## MgBaHF3 (#36)
r²SCAN+rVV10 results
static dielectric constant ε_0: 10.3

## YVO4 (I41/amd)
r²SCAN+rVV10 results
static dielectric constant ε_0: 10.9
measured: static permittivity = 9.9 (polycrystal, microwave dielectric measurement)

## ZrHgO3 (#12)
r²SCAN+D4 results
static dielectric constant ε_0: 11.5

## IrCa2H5 (#107)
DFT-r2SCAN results
static dielectric constant ε_0: 12.0

## LiScS2O8 (#146)
r²SCAN+rVV10 results
static dielectric constant ε_0: 7.6

## Na2UTe2O10 (C2/m)
DFT-r2SCAN results
static dielectric constant ε_0: 10.2

## LaGeTaO6 (#149)
DFT-r2SCAN results
static dielectric constant ε_0: 22.3

## Cs2NaAl3F12 (R-3m)
r²SCAN+rVV10 results
static dielectric constant ε_0: 6.6